Relaxed structures from a DFT study of Co on Al's site in LaAlO3 (R-3c)

They can include metastable forms and reference structures, such as a clean host or a free molecule. Learned potentials proposed many of the starting structures, and made any amorphous part.

A periodic cell (15 Al, 1 Co, 16 La and 48 O atoms, charge +4, net moment 2 μB), relaxed in DD-RSH-CAM with forces of up to 0.12 eV/Å left:
80
Lattice="-5.3688 3.0997 8.7405 -5.3688 -3.0997 -8.7405 0 -6.1993 8.7405" pbc="T T T"
La -5.356 -3.115 -5.38
Al -2.676 -1.546 -4.353
Al -5.375 -6.186 -4.347
O -5.268 -4.62 -3.296
O -4.049 -2.23 -3.253
O -6.745 -2.327 -3.242
Al -5.334 -3.107 -2.181
La -5.524 -6.126 -1.08
O -6.655 -3.955 -1.098
O -3.93 -3.854 -1.134
La -2.77 -1.504 -1.085
La -7.894 -1.726 -1.031
O -5.399 -1.58 -1.05
Al -5.384 -0.004 0.015
Al -2.679 -4.54 0.055
Co -0.145 0.072 0.224
O -5.062 -7.583 0.95
O -6.777 -5.506 1.093
O -7.961 -3.099 1.094
La -5.339 -3.084 1.135
O -2.551 -3.031 1.076
O -4.087 -0.823 1.108
O -6.776 -0.666 1.097
O -4.058 -5.202 1.157
O -1.471 -0.659 1.164
O -9.483 -0.877 1.263
Al -5.342 -6.171 2.177
Al -8.04 -1.554 2.223
Al -2.705 -1.55 2.214
La -7.995 -4.603 3.15
O -6.64 -7.149 3.204
O -6.618 -2.239 3.239
O -3.964 -6.898 3.285
O -5.502 -4.683 3.325
La -2.714 -4.6 3.275
O -3.971 -2.441 3.255
O -1.266 -2.232 3.276
O -8.114 -0.013 3.343
La -5.346 -0.039 3.275
O -2.81 -0.04 3.315
O -9.271 -2.492 3.386
Al -2.676 1.476 4.33
Al -5.356 -3.09 4.359
La -5.238 -6.201 5.4
O -7.948 -6.148 5.414
O -4.055 -3.931 5.438
La -2.685 -1.565 5.43
O -5.251 -1.533 5.425
La -8.019 -1.437 5.418
O -4.056 0.864 5.449
O -2.616 -6.183 5.459
O -1.377 -3.775 5.482
O -6.73 -3.693 5.466
O -6.729 0.745 5.477
O -9.465 -4.044 5.707
Al -7.906 -4.546 6.416
Al -5.316 -0.034 6.476
Al -2.714 -4.621 6.554
O -9.821 -6.543 7.418
O -4.108 -5.47 7.592
O -6.924 -5.434 7.612
O -2.813 -3.066 7.646
La -5.271 -3.012 7.64
O -3.975 -0.698 7.637
O -5.356 1.64 7.612
O -1.419 -5.279 7.709
O -8.171 -3.17 7.699
O -6.62 -0.764 7.657
Al -2.697 -1.545 8.741
O -5.286 -4.623 9.808
La -2.763 -4.62 9.845
O -6.78 -2.427 9.752
O -4.086 -2.221 9.837
La -5.349 0 9.91
La -7.991 -4.677 9.997
Al -5.372 -3.078 10.901
O -6.665 -3.961 11.982
O -5.488 -1.544 12.016
O -3.939 -3.731 12.061
La -5.498 -3.097 14.046

A periodic cell (15 Al, 1 Co, 16 La and 48 O atoms, charge +2, net moment 2 μB), relaxed in DD-RSH-CAM with forces of up to 0.11 eV/Å left:
80
Lattice="-5.3688 3.0997 8.7405 -5.3688 -3.0997 -8.7405 0 -6.1993 8.7405" pbc="T T T"
La -5.399 -3.093 -5.406
O -5.203 -4.656 -3.299
O -6.784 -2.438 -3.273
O -4.098 -2.181 -3.289
Al -5.359 -3.097 -2.197
La -5.379 -6.141 -1.134
O -6.64 -4.009 -1.126
O -3.953 -3.749 -1.113
La -8.012 -1.604 -1.126
O -5.511 -1.556 -1.094
La -2.71 -1.555 -1.101
Al -8.043 -4.655 -0.003
Al -2.701 -4.652 -0.01
Al -5.362 -0.005 -0.007
Co -0.022 -0.015 0.015
O -6.764 -5.622 1.027
O -2.513 -3.056 1.047
O -4.098 -5.236 1.118
O -7.812 -3.141 1.117
La -5.34 -3.087 1.081
O -4.108 -0.889 1.098
O -6.805 -0.641 1.066
O -1.437 -0.554 1.129
O -5.018 -7.737 1.329
O -9.519 -1.106 1.296
Al -5.421 -6.124 2.177
Al -7.947 -1.56 2.199
Al -2.696 -1.537 2.192
O -3.996 -6.886 3.222
O -9.353 -2.408 3.185
O -6.681 -7.058 3.281
La -8.046 -4.693 3.275
O -5.54 -4.656 3.284
La -2.668 -4.59 3.26
O -3.959 -2.469 3.255
O -6.634 -2.186 3.308
O -1.287 -2.198 3.271
O -8.184 -0.004 3.286
La -5.345 0.006 3.294
O -2.85 -0.001 3.3
Al -5.372 -3.101 4.368
Al -0.063 -3.105 4.374
Al -8.008 1.493 4.384
O -2.581 -6.188 5.379
O -9.466 -3.993 5.421
O -4.118 -4.01 5.449
O -7.928 -6.19 5.49
La -5.402 -6.188 5.504
O -6.787 -3.73 5.475
O -1.44 -3.727 5.454
La -8.026 -1.545 5.495
O -5.193 -1.542 5.454
La -2.705 -1.544 5.466
O -6.774 0.644 5.469
O -4.1 0.917 5.485
Al -2.707 -4.628 6.536
Al -8.039 -4.64 6.55
Al -5.366 -0.013 6.553
O -3.942 -5.566 7.637
O -6.615 -5.293 7.63
O -1.266 -5.211 7.627
La -5.352 -3.098 7.617
O -2.877 -3.081 7.624
O -6.653 -0.957 7.609
O -9.286 -5.614 7.744
O -8.245 -3.129 7.665
O -3.957 -0.633 7.678
O -5.574 1.496 7.652
La -7.938 -4.621 9.804
O -5.233 -4.643 9.827
La -2.754 -4.634 9.824
O -6.776 -2.434 9.829
La -5.413 -0.106 9.783
O -4.076 -2.208 9.861
Al -5.37 -3.097 10.937
O -6.646 -4.007 12.01
O -3.981 -3.744 12.041
O -5.531 -1.539 12.017
Al -2.694 -4.637 13.116
La -5.382 -3.113 14.183

A periodic cell (15 Al, 1 Co, 16 La and 48 O atoms, charge -1, net moment 3 μB), relaxed in DD-RSH-CAM:
80
Lattice="-5.3688 3.0997 8.7405 -5.3688 -3.0997 -8.7405 0 -6.1993 8.7405" pbc="T T T"
La -5.375 -3.097 -5.515
Al -2.685 -1.55 -4.369
O -5.189 -4.627 -3.302
O -6.784 -2.455 -3.276
O -4.095 -2.161 -3.244
Al -5.366 -3.101 -2.186
La -5.376 -6.222 -1.074
O -6.63 -4.051 -1.119
O -3.944 -3.727 -1.09
O -5.566 -1.569 -1.071
La -8.056 -1.546 -1.081
La -2.669 -1.538 -1.072
Al -2.685 -4.65 0.001
Al -5.37 -0.001 0.001
Co -0.001 0 0.001
O -5.11 -7.625 1.128
O -6.798 -5.578 1.077
O -7.83 -3.111 1.092
La -5.369 -3.098 1.089
O -2.475 -3.075 1.05
O -4.15 -0.933 1.113
O -6.793 -0.593 1.106
O -4.095 -5.193 1.151
O -9.422 -1.019 1.156
O -1.534 -0.589 1.194
Al -5.365 -6.173 2.204
Al -8.034 -1.566 2.204
Al -2.708 -1.559 2.204
O -6.645 -7.17 3.236
O -3.937 -2.534 3.25
O -3.949 -6.794 3.328
La -8.071 -4.665 3.277
O -5.599 -4.666 3.307
La -2.66 -4.658 3.278
O -9.287 -2.52 3.296
O -6.612 -2.156 3.284
O -1.244 -2.183 3.269
O -8.258 -0.004 3.293
La -5.377 0.02 3.28
O -2.916 -0.041 3.354
Al -5.37 -3.1 4.371
Al -0.001 -3.1 4.371
Al -2.685 1.55 4.372
O -7.824 -6.159 5.389
O -1.453 -3.679 5.446
O -5.139 -1.534 5.434
O -6.791 0.594 5.415
La -5.361 -6.221 5.463
O -2.481 -6.197 5.45
O -9.495 -4.016 5.474
O -4.127 -4.042 5.459
O -6.801 -3.667 5.493
La -8.075 -1.545 5.465
La -2.668 -1.532 5.467
O -4.095 0.972 5.506
Al -8.031 -4.641 6.539
Al -2.705 -4.634 6.538
Al -5.374 -0.028 6.538
O -9.205 -5.613 7.547
O -3.947 -5.604 7.636
O -6.59 -5.267 7.629
O -1.317 -5.182 7.586
O -6.645 -1.004 7.591
O -5.63 1.425 7.614
O -8.265 -3.125 7.693
La -5.374 -3.098 7.654
O -2.911 -3.089 7.65
O -3.941 -0.622 7.665
Al -2.685 -1.55 8.741
La -8.073 -4.66 9.815
La -2.68 -4.657 9.823
O -5.174 -4.631 9.813
O -6.795 -2.474 9.833
La -5.365 0.02 9.816
O -4.108 -2.15 9.861
Al -5.373 -3.099 10.929
O -6.643 -4.042 11.986
O -3.954 -3.745 12.018
O -5.549 -1.571 12.043
La -5.365 -3.101 14.255

A periodic cell (15 Al, 1 Co, 16 La and 48 O atoms, charge -2, net moment 2 μB), relaxed in DD-RSH-CAM:
80
Lattice="-5.3688 3.0997 8.7405 -5.3688 -3.0997 -8.7405 0 -6.1993 8.7405" pbc="T T T"
La -5.374 -3.094 -5.594
Al -2.685 -1.55 -4.369
O -5.186 -4.652 -3.266
O -6.782 -2.476 -3.292
O -4.093 -2.173 -3.249
Al -5.368 -3.099 -2.186
La -5.379 -6.261 -1.055
O -6.623 -4.05 -1.107
O -3.938 -3.692 -1.073
O -5.59 -1.552 -1.094
La -8.107 -1.509 -1.051
La -2.627 -1.517 -1.05
Al -2.685 -4.65 0.001
Al -5.37 0 0.001
Co -0.001 0 0.001
O -6.805 -5.605 1.056
O -4.097 -5.191 1.146
O -7.8 -3.145 1.133
La -5.368 -3.104 1.071
O -2.464 -3.103 1.077
O -4.17 -0.967 1.107
O -6.793 -0.596 1.096
O -5.094 -7.604 1.187
O -9.386 -1.079 1.161
O -1.583 -0.618 1.202
Al -5.367 -6.157 2.216
Al -8.019 -1.574 2.216
Al -2.722 -1.569 2.215
O -6.65 -7.16 3.246
La -8.092 -4.676 3.274
La -2.642 -4.662 3.273
O -5.626 -4.641 3.28
O -9.269 -2.513 3.328
O -3.93 -2.54 3.264
O -1.236 -2.161 3.283
O -6.598 -2.116 3.303
O -8.272 0.023 3.263
La -5.377 0.049 3.269
O -2.933 -0.031 3.346
O -3.95 -6.751 3.366
Al -5.37 -3.1 4.371
Al -0.001 -3.1 4.371
Al -2.685 1.55 4.371
O -7.806 -6.169 5.397
O -4.141 -4.084 5.44
O -1.47 -3.687 5.414
O -6.789 0.551 5.376
La -5.362 -6.248 5.473
O -2.467 -6.223 5.479
O -9.503 -4.039 5.46
O -6.81 -3.66 5.479
O -5.113 -1.559 5.463
La -8.097 -1.538 5.469
La -2.647 -1.525 5.469
O -4.089 0.96 5.496
Al -8.017 -4.631 6.527
Al -2.72 -4.626 6.526
Al -5.372 -0.043 6.527
O -9.156 -5.582 7.54
O -3.946 -5.604 7.646
O -6.569 -5.233 7.635
O -1.353 -5.121 7.581
O -2.939 -3.054 7.61
O -6.642 -1.009 7.596
O -5.645 1.405 7.555
O -8.275 -3.097 7.665
La -5.37 -3.096 7.671
O -3.934 -0.595 7.686
Al -2.685 -1.55 8.741
La -8.112 -4.683 9.792
La -2.633 -4.69 9.794
O -5.149 -4.648 9.836
O -6.801 -2.508 9.815
O -4.116 -2.15 9.85
La -5.36 0.061 9.798
Al -5.371 -3.101 10.928
O -6.646 -4.026 11.991
O -3.958 -3.723 12.035
O -5.553 -1.548 12.009
La -5.365 -3.106 14.336

A periodic cell (15 Al, 1 Co, 16 La and 48 O atoms, charge +4, net moment 4 μB), relaxed in DD-RSH-CAM with forces of up to 0.15 eV/Å left:
80
Lattice="-5.3688 3.0997 8.7405 -5.3688 -3.0997 -8.7405 0 -6.1993 8.7405" pbc="T T T"
La -5.393 -3.023 -5.409
O -5.26 -4.681 -3.255
O -6.76 -2.445 -3.278
O -4.08 -2.209 -3.276
Al -5.351 -3.088 -2.177
La -7.955 -1.556 -1.189
O -3.96 -3.782 -1.105
O -5.462 -1.524 -1.107
La -2.796 -1.543 -1.072
La -5.356 -6.149 -1.019
O -6.657 -3.881 -0.979
O -1.423 -0.695 1.033
O -6.806 -5.59 1.057
O -4.097 -5.312 1.09
O -7.911 -3.134 1.124
La -5.269 -3.099 1.129
O -2.589 -3.107 1.088
O -4.118 -0.889 1.122
O -6.839 -0.683 1.06
O -5.19 -7.748 1.17
O -9.45 -1.002 1.188
Al -5.383 -6.195 2.19
Al -2.667 -1.547 2.193
Al -7.929 -1.491 2.29
O -9.3 -2.442 3.125
La -2.765 -4.664 3.243
O -5.502 -4.629 3.24
La -5.312 0.016 3.246
O -2.771 0.035 3.231
O -6.654 -7.043 3.308
O -3.965 -6.837 3.295
La -7.996 -4.722 3.334
O -3.919 -2.421 3.31
O -6.589 -2.199 3.275
O -1.236 -2.161 3.263
O -8.117 -0.002 3.372
Al -10.682 -3.045 4.312
Al -2.719 -7.691 4.363
Al -5.362 -3.1 4.372
O -9.444 -3.973 5.443
O -4.108 -4.029 5.445
O -1.4 -3.787 5.391
La -2.729 -1.495 5.395
O -4.058 0.828 5.433
O -7.941 -6.21 5.482
La -5.372 -6.19 5.464
O -2.533 -6.189 5.483
O -6.78 -3.761 5.462
La -8.056 -1.602 5.536
O -5.234 -1.564 5.471
O -6.734 0.689 5.535
Al -8.04 -4.655 6.558
Al -2.754 -4.683 6.569
Al -5.315 -0.091 6.564
O -5.698 1.521 7.413
O -2.784 -3.019 7.483
O -6.64 -5.31 7.64
O -1.304 -5.154 7.625
La -5.385 -3.147 7.623
O -6.648 -0.964 7.641
O -9.304 -5.653 7.709
O -3.966 -5.499 7.698
O -8.212 -3.148 7.68
O -3.964 -0.596 7.703
Al -5.391 -6.191 8.75
Co -0.085 -6.155 8.705
Al -8.063 -1.572 8.73
Al -2.704 -1.605 8.693
La -8.02 -4.594 9.845
O -4.096 -2.209 9.831
La -5.499 -0.134 9.815
O -5.269 -4.658 9.859
La -2.714 -4.65 9.851
O -6.783 -2.424 9.864
Al -5.385 -3.123 10.944
O -3.971 -3.743 12.032
O -6.641 -3.993 12.052
O -5.567 -1.522 12.072
Al -2.683 -4.645 13.101
La -5.339 -3.118 14.172

A periodic cell (15 Al, 1 Co, 16 La and 48 O atoms, charge +4, net moment 6 μB), relaxed in DD-RSH-CAM with forces of up to 0.11 eV/Å left:
80
Lattice="-5.3688 3.0997 8.7405 -5.3688 -3.0997 -8.7405 0 -6.1993 8.7405" pbc="T T T"
La -5.4 -3.021 -5.401
O -6.76 -2.451 -3.285
O -4.086 -2.205 -3.272
O -5.259 -4.683 -3.248
Al -5.352 -3.089 -2.174
La -7.96 -1.564 -1.202
O -3.962 -3.776 -1.099
O -5.467 -1.524 -1.105
La -2.791 -1.542 -1.072
La -5.36 -6.153 -1.02
O -6.66 -3.879 -0.973
O -6.807 -5.59 1.057
O -4.098 -5.312 1.089
O -7.918 -3.14 1.131
La -5.275 -3.101 1.129
O -2.587 -3.11 1.095
O -9.394 -0.958 1.131
O -4.108 -0.889 1.115
O -6.85 -0.683 1.059
O -1.381 -0.719 1.051
O -5.198 -7.74 1.172
Al -5.386 -6.194 2.192
Al -2.662 -1.551 2.199
Al -7.945 -1.498 2.295
O -9.293 -2.455 3.147
La -2.766 -4.665 3.246
O -5.502 -4.625 3.239
La -5.31 0.016 3.25
O -2.767 0.037 3.224
O -6.652 -7.044 3.313
O -3.969 -6.836 3.298
La -8 -4.724 3.33
O -3.922 -2.419 3.311
O -6.589 -2.194 3.275
O -1.236 -2.164 3.27
O -8.126 -0.004 3.376
Al -10.678 -3.048 4.313
Al -2.722 -7.693 4.362
Al -5.364 -3.098 4.375
O -9.443 -3.975 5.444
O -4.105 -4.033 5.441
O -1.396 -3.792 5.388
La -2.729 -1.502 5.395
O -4.059 0.823 5.431
O -7.94 -6.213 5.482
La -5.377 -6.188 5.468
O -2.534 -6.196 5.486
O -6.783 -3.765 5.46
La -8.061 -1.603 5.535
O -5.237 -1.567 5.481
O -6.738 0.685 5.526
Al -8.044 -4.656 6.558
Al -2.753 -4.684 6.57
Al -5.316 -0.087 6.569
O -5.696 1.531 7.405
O -2.789 -3.017 7.482
O -6.647 -5.311 7.645
O -1.312 -5.156 7.63
La -5.385 -3.148 7.626
O -6.647 -0.955 7.645
O -9.305 -5.632 7.693
O -3.969 -5.498 7.693
O -8.207 -3.141 7.675
O -3.968 -0.596 7.707
Al -5.39 -6.189 8.744
Co -0.07 -6.154 8.698
Al -8.063 -1.569 8.73
Al -2.706 -1.605 8.696
La -8.031 -4.586 9.846
La -2.704 -4.649 9.846
O -4.1 -2.214 9.829
La -5.492 -0.133 9.819
O -5.271 -4.665 9.862
O -6.779 -2.417 9.862
Al -5.386 -3.127 10.943
O -6.645 -3.996 12.048
O -3.972 -3.746 12.031
O -5.57 -1.523 12.069
Al -2.685 -4.645 13.098
La -5.338 -3.112 14.167

A periodic cell (15 Al, 1 Co, 16 La and 48 O atoms, charge -1, net moment 1 μB), relaxed in DD-RSH-CAM with forces of up to 0.14 eV/Å left:
80
Lattice="-5.3688 3.0997 8.7405 -5.3688 -3.0997 -8.7405 0 -6.1993 8.7405" pbc="T T T"
La -5.375 -3.094 -5.516
Al -2.687 -1.553 -4.371
O -5.185 -4.64 -3.294
O -6.792 -2.477 -3.284
O -4.104 -2.164 -3.253
Al -5.369 -3.105 -2.188
La -5.379 -6.228 -1.067
O -6.628 -4.056 -1.116
O -3.942 -3.717 -1.089
O -5.579 -1.565 -1.083
La -8.075 -1.547 -1.081
La -2.661 -1.542 -1.08
Al -2.687 -4.654 -0.001
Al -5.371 -0.005 -0.001
Co -0.002 -0.003 0
O -5.115 -7.62 1.147
O -6.805 -5.578 1.082
O -4.098 -5.194 1.146
O -7.838 -3.112 1.093
La -5.372 -3.1 1.08
O -2.464 -3.085 1.056
O -9.432 -1.01 1.121
O -4.13 -0.941 1.09
O -6.789 -0.602 1.11
O -1.493 -0.596 1.164
Al -5.366 -6.164 2.21
Al -8.043 -1.563 2.195
Al -2.695 -1.558 2.189
O -3.941 -2.521 3.244
O -6.642 -7.154 3.257
O -3.944 -6.778 3.336
La -8.073 -4.66 3.276
O -5.602 -4.651 3.3
La -2.664 -4.652 3.276
O -9.3 -2.51 3.285
O -6.623 -2.152 3.294
O -1.249 -2.178 3.276
O -8.271 0.005 3.272
La -5.371 0.014 3.273
O -2.9 -0.027 3.318
Al -5.371 -3.103 4.37
Al -0.002 -3.104 4.37
Al -2.687 1.546 4.369
O -7.842 -6.181 5.421
O -4.118 -4.054 5.447
O -5.139 -1.554 5.439
O -6.797 0.57 5.401
La -5.369 -6.222 5.466
O -2.469 -6.212 5.467
O -9.493 -4.03 5.463
O -6.8 -3.686 5.495
O -1.442 -3.697 5.455
La -8.079 -1.556 5.465
La -2.666 -1.549 5.464
O -4.1 0.945 5.482
Al -8.047 -4.649 6.549
Al -2.698 -4.645 6.544
Al -5.377 -0.042 6.531
O -9.248 -5.611 7.576
O -3.953 -5.604 7.63
O -1.309 -5.196 7.618
O -2.905 -3.095 7.646
O -6.644 -1.015 7.593
O -5.626 1.414 7.592
O -6.612 -5.266 7.651
O -8.278 -3.124 7.683
La -5.37 -3.109 7.657
O -3.937 -0.63 7.657
Al -2.687 -1.554 8.74
La -8.083 -4.664 9.819
La -2.665 -4.662 9.819
O -5.164 -4.643 9.822
O -6.8 -2.491 9.827
La -5.364 0.021 9.806
O -4.114 -2.153 9.855
Al -5.374 -3.103 10.926
O -6.638 -4.045 11.991
O -3.951 -3.731 12.023
O -5.557 -1.568 12.032
La -5.368 -3.112 14.256

A periodic cell (16 Al, 16 La and 48 O atoms), relaxed in DD-RSH-CAM:
80
Lattice="-5.3688 3.0997 8.7405 -5.3688 -3.0997 -8.7405 0 -6.1993 8.7405" pbc="T T T"
La -5.368 -3.096 -5.467
O -5.198 -4.611 -3.327
O -6.799 -2.438 -3.256
O -4.111 -2.141 -3.257
Al -5.37 -3.096 -2.188
La -5.367 -6.198 -1.095
O -6.628 -4.052 -1.118
O -3.94 -3.754 -1.119
La -2.684 -1.551 -1.098
La -8.053 -1.549 -1.094
O -5.54 -1.581 -1.049
Al -2.685 -4.646 -0.003
O -5.193 -7.712 1.047
O -7.878 -3.065 1.049
O -2.511 -3.06 1.042
O -6.8 -5.544 1.109
O -4.112 -5.239 1.114
La -5.37 -3.095 1.092
O -9.487 -0.896 1.112
O -4.115 -0.89 1.114
O -6.796 -0.592 1.113
O -1.431 -0.59 1.116
Al -5.37 -6.195 2.183
Al -8.055 -1.546 2.182
Al -2.688 -1.549 2.186
O -1.253 -2.202 3.25
O -6.629 -7.153 3.252
O -3.941 -6.848 3.255
La -8.053 -4.65 3.273
O -5.548 -4.678 3.32
La -2.682 -4.649 3.275
O -9.311 -2.502 3.255
O -3.946 -2.508 3.254
O -6.625 -2.199 3.255
O -8.23 -0.03 3.32
La -5.366 0.002 3.277
O -2.858 -0.032 3.322
Al -2.686 -7.745 4.367
Al -5.373 -3.097 4.371
Al -0.001 -3.096 4.368
O -7.882 -6.16 5.413
O -2.511 -6.164 5.418
O -5.192 -1.513 5.417
La -5.373 -6.195 5.457
O -9.486 -3.989 5.485
O -4.118 -3.995 5.483
O -6.8 -3.689 5.486
O -1.431 -3.688 5.481
La -8.056 -1.543 5.463
La -2.688 -1.541 5.46
O -6.8 0.656 5.48
O -4.113 0.963 5.485
Al -8.057 -4.647 6.554
Al -2.685 -4.646 6.553
Al -5.37 0.004 6.553
O -9.314 -5.606 7.623
O -3.943 -5.601 7.625
O -6.624 -5.306 7.622
O -1.255 -5.297 7.625
La -5.37 -3.096 7.643
O -6.629 -0.955 7.622
O -3.941 -0.648 7.625
O -8.228 -3.133 7.694
O -2.862 -3.128 7.688
O -5.55 1.52 7.69
Al -5.37 -6.196 8.739
Al -0.003 -6.196 8.74
Al -2.686 -1.545 8.737
La -8.056 -4.646 9.831
O -5.197 -4.612 9.785
La -2.687 -4.642 9.831
La -5.371 0.003 9.827
O -6.8 -2.44 9.854
O -4.111 -2.141 9.853
Al -5.37 -3.096 10.923
O -6.628 -4.053 11.992
O -3.94 -3.753 11.992
O -5.541 -1.58 12.06
Al -2.686 -4.646 13.108
La -5.373 -3.092 14.202

A periodic cell (15 Al, 1 Co, 16 La and 48 O atoms, charge +4, net moment 4 μB), relaxed in HSE06:
80
Lattice="-5.3688 3.0997 8.7405 -5.3688 -3.0997 -8.7405 0 -6.1993 8.7405" pbc="T T T"
La -5.355 -3.108 -5.383
Al -2.677 -1.546 -4.355
Al -5.379 -6.179 -4.348
O -5.253 -4.619 -3.299
O -4.056 -2.213 -3.256
O -6.743 -2.354 -3.243
Al -5.333 -3.105 -2.183
La -5.486 -6.121 -1.077
O -6.651 -3.964 -1.095
O -3.931 -3.824 -1.136
La -7.895 -1.724 -1.051
La -2.76 -1.505 -1.092
O -5.405 -1.582 -1.049
Al -2.689 -4.557 0.029
Al -5.376 -0.015 0.014
O -5.055 -7.575 0.949
O -6.786 -5.514 1.104
O -7.953 -3.095 1.091
La -5.341 -3.083 1.126
O -2.532 -3.033 1.066
O -4.087 -0.828 1.112
O -6.779 -0.657 1.098
O -4.071 -5.189 1.155
O -1.477 -0.637 1.167
O -9.484 -0.879 1.264
Al -5.345 -6.166 2.182
Al -8.037 -1.556 2.226
Al -2.706 -1.554 2.217
O -6.632 -7.153 3.207
La -7.992 -4.611 3.172
O -6.612 -2.236 3.239
O -3.955 -6.89 3.274
O -5.508 -4.686 3.334
La -2.718 -4.607 3.28
O -3.964 -2.457 3.252
O -1.255 -2.221 3.268
O -8.124 -0.02 3.349
La -5.347 -0.034 3.279
O -2.819 -0.037 3.322
O -9.267 -2.506 3.382
Al -5.356 -3.088 4.359
Al -2.669 1.496 4.352
La -5.269 -6.206 5.407
O -2.605 -6.177 5.45
O -7.934 -6.135 5.415
O -4.068 -3.937 5.446
La -2.679 -1.554 5.436
La -8.026 -1.45 5.438
O -5.237 -1.526 5.417
O -1.39 -3.759 5.474
O -6.739 -3.676 5.474
O -6.736 0.74 5.485
O -4.062 0.884 5.454
O -9.488 -4.026 5.715
Al -7.918 -4.548 6.429
Al -5.316 -0.03 6.479
Al -2.715 -4.618 6.551
O -9.827 -6.558 7.421
O -6.905 -5.479 7.592
O -4.095 -5.486 7.591
La -5.283 -3.012 7.626
O -6.616 -0.787 7.649
O -3.975 -0.697 7.636
O -5.37 1.625 7.62
O -1.402 -5.269 7.697
O -8.175 -3.182 7.722
O -2.823 -3.073 7.653
Al -2.696 -1.547 8.743
Co -0.146 -6.115 8.973
O -5.287 -4.613 9.783
La -2.753 -4.618 9.835
O -6.793 -2.429 9.767
O -4.097 -2.208 9.841
La -5.344 0.012 9.898
La -7.999 -4.676 9.989
Al -5.368 -3.081 10.9
O -6.654 -3.975 11.977
O -3.934 -3.734 12.045
O -5.494 -1.551 12.021
La -5.494 -3.105 14.052

A periodic cell (15 Al, 1 Co, 16 La and 48 O atoms, charge +2, net moment 2 μB), relaxed in HSE06 with forces of up to 0.21 eV/Å left:
80
Lattice="-5.3688 3.0997 8.7405 -5.3688 -3.0997 -8.7405 0 -6.1993 8.7405" pbc="T T T"
La -5.369 -3.088 -5.437
Al -2.684 -1.551 -4.37
O -5.213 -4.647 -3.285
O -6.787 -2.451 -3.28
O -4.097 -2.188 -3.272
Al -5.37 -3.1 -2.189
La -5.363 -6.137 -1.102
O -6.651 -3.997 -1.101
O -3.959 -3.756 -1.092
La -8.015 -1.588 -1.094
O -5.519 -1.553 -1.086
La -2.739 -1.571 -1.113
Al -2.687 -4.651 0.001
Al -5.37 0 0.002
Co -0.001 -0.003 0.004
O -1.373 -0.55 1.044
O -5.147 -7.815 1.083
O -6.773 -5.581 1.075
O -4.108 -5.285 1.111
O -7.885 -3.094 1.101
La -5.368 -3.104 1.1
O -2.506 -3.065 1.069
O -9.548 -0.961 1.051
O -4.089 -0.91 1.1
O -6.809 -0.635 1.087
Al -5.378 -6.147 2.222
Al -8.009 -1.566 2.218
Al -2.723 -1.586 2.221
O -1.248 -2.173 3.245
O -6.634 -7.112 3.26
O -3.962 -6.832 3.281
La -2.681 -4.663 3.287
La -8.062 -4.649 3.279
O -5.565 -4.635 3.284
O -9.304 -2.465 3.276
O -3.94 -2.498 3.278
O -6.607 -2.16 3.285
O -8.234 -0.002 3.261
La -5.357 0.01 3.287
O -2.831 -0.011 3.263
Al -5.368 -3.097 4.374
Al 0 -3.1 4.372
O -7.906 -6.186 5.48
La -5.374 -6.209 5.458
O -2.506 -6.201 5.479
O -9.487 -4.029 5.495
O -4.129 -4.039 5.459
O -6.798 -3.699 5.464
O -1.433 -3.736 5.467
O -5.172 -1.556 5.46
La -2.68 -1.555 5.462
La -8.056 -1.534 5.46
O -6.777 0.63 5.458
O -4.104 0.918 5.484
Al -8.011 -4.61 6.518
Al -2.726 -4.639 6.526
Al -5.361 -0.043 6.529
O -6.654 -5.291 7.643
La -5.365 -3.094 7.64
O -2.849 -3.11 7.643
O -6.635 -0.919 7.63
O -9.383 -5.662 7.694
O -3.933 -5.566 7.655
O -1.198 -5.244 7.687
O -8.239 -3.139 7.675
O -3.963 -0.618 7.671
O -5.601 1.605 7.654
Al -2.684 -1.551 8.741
O -5.22 -4.647 9.829
La -2.722 -4.612 9.841
O -6.781 -2.442 9.833
O -4.087 -2.2 9.845
La -5.377 -0.059 9.842
La -8.003 -4.626 9.856
Al -5.37 -3.101 10.929
O -6.642 -4.015 12.01
O -3.954 -3.747 12.023
O -5.524 -1.552 12.024
Al -2.685 -4.648 13.112
La -5.375 -3.109 14.171

A periodic cell (15 Al, 1 Co, 16 La and 48 O atoms, charge +1, net moment 5 μB), relaxed in HSE06 with forces of up to 0.11 eV/Å left:
80
Lattice="-5.3688 3.0997 8.7405 -5.3688 -3.0997 -8.7405 0 -6.1993 8.7405" pbc="T T T"
La -5.37 -3.104 -5.435
Al -2.687 -1.554 -4.371
O -5.191 -4.644 -3.29
O -6.793 -2.47 -3.281
O -4.106 -2.169 -3.263
Al -5.37 -3.104 -2.187
La -5.367 -6.161 -1.105
O -6.64 -4.03 -1.11
O -3.952 -3.744 -1.092
La -8.023 -1.576 -1.102
O -5.542 -1.565 -1.082
La -2.726 -1.569 -1.103
Al -2.687 -4.654 -0.001
Al -5.371 -0.004 -0.001
Co -0.002 -0.004 0
O -5.147 -7.73 1.088
O -6.787 -5.587 1.078
O -4.107 -5.256 1.117
O -7.865 -3.099 1.088
La -5.37 -3.105 1.096
O -2.493 -3.078 1.066
O -9.488 -0.963 1.098
O -4.118 -0.926 1.099
O -6.808 -0.617 1.096
O -1.453 -0.584 1.121
Al -5.372 -6.176 2.203
Al -8.032 -1.567 2.203
Al -2.71 -1.568 2.203
O -6.631 -7.153 3.248
O -3.949 -6.823 3.288
La -8.06 -4.653 3.279
O -5.572 -4.659 3.294
La -2.683 -4.655 3.28
O -9.308 -2.496 3.27
O -3.946 -2.509 3.264
O -6.618 -2.172 3.283
O -1.254 -2.175 3.266
O -8.249 -0.011 3.276
La -5.369 0.002 3.278
O -2.878 -0.022 3.299
Al -5.371 -3.104 4.37
Al -0.002 -3.104 4.369
Al -2.687 1.546 4.369
O -7.863 -6.186 5.44
O -5.17 -1.548 5.446
La -5.373 -6.208 5.462
O -2.491 -6.196 5.463
O -9.488 -4.032 5.473
O -4.124 -4.037 5.456
O -6.797 -3.697 5.476
O -1.433 -3.713 5.47
La -8.061 -1.55 5.459
La -2.682 -1.557 5.46
O -6.793 0.615 5.451
O -4.111 0.944 5.492
Al -8.032 -4.64 6.536
Al -2.71 -4.64 6.536
Al -5.371 -0.031 6.537
O -9.289 -5.623 7.618
O -3.933 -5.592 7.643
O -6.624 -5.281 7.64
O -1.253 -5.244 7.641
La -5.368 -3.105 7.644
O -6.635 -0.953 7.622
O -8.248 -3.129 7.673
O -2.876 -3.109 7.651
O -3.954 -0.62 7.661
O -5.595 1.523 7.652
Al -2.687 -1.554 8.74
La -8.016 -4.64 9.842
O -5.201 -4.643 9.821
La -2.721 -4.629 9.841
O -6.79 -2.464 9.831
O -4.103 -2.176 9.85
La -5.375 -0.044 9.844
Al -5.371 -3.104 10.926
O -6.636 -4.037 12.002
O -3.949 -3.738 12.02
O -5.551 -1.564 12.029
La -5.37 -3.106 14.174
